Simulation summary

| Formula | Space group | System | Functional | Average volume per atom [A^3/atom] | observed |
|---|---|---|---|---|---|
| rock salt PbSe | No. 225 | (001) biaxial strain, ε = +1% | PET-MAD-S 1.6 (machine-learned potential) | 30.1 | unstrained PbSe (Fm-3m): volume 28.71 Å³/atom (diffraction) |